Computed values

DFT (PBE) gives HfZrO4 (P-4m2) (on the lattice of HfGeO4) (remark: without LO-TO splitting) a highest zone-center phonon of 723 cm-1. BLYP gives Li3SrGaTe4 (P-43m) (remark: without LO-TO splitting) a highest zone-center phonon of 352 cm-1. PET-OMAD-S (machine-learned potential) predicts that Ag3CuI4 (R-3m) (remark: without LO-TO splitting) has a highest zone-center phonon of 115 cm-1. PET-MAD-S 1.6 (machine-learned potential) gives In3GaNSb3 (Pmm2) (remark: without LO-TO splitting) a highest zone-center phonon of 346 cm-1. DFT (PBEsol) predicts that CdZnTe2 (P3m1) (-1.5% uniaxial strain along [11-20]) (remark: without LO-TO splitting) has a highest zone-center phonon of 177 cm-1. DFT (PBE) predicts that ordered CdS0.5Se0.5 (P-4m2) (remark: without LO-TO splitting) has a highest zone-center phonon of 241 cm-1. PET-OMAD-S (machine-learned potential) predicts that Ge3Si7 (R3m) (remark: without LO-TO splitting) has a highest zone-center phonon of 489 cm-1. Experiment gives Ge3Si7 (alloy, Fd-3m) a highest zone-centre phonon of 499 cm⁻¹ (film, Raman). DFT (PBE) predicts that rhombohedral BaTiO3 (R3m) (remark: without LO-TO splitting) has a highest zone-center phonon of 540 cm-1. In the lab, it shows a highest zone-centre phonon of 522 cm⁻¹ (single crystal, Raman scattering).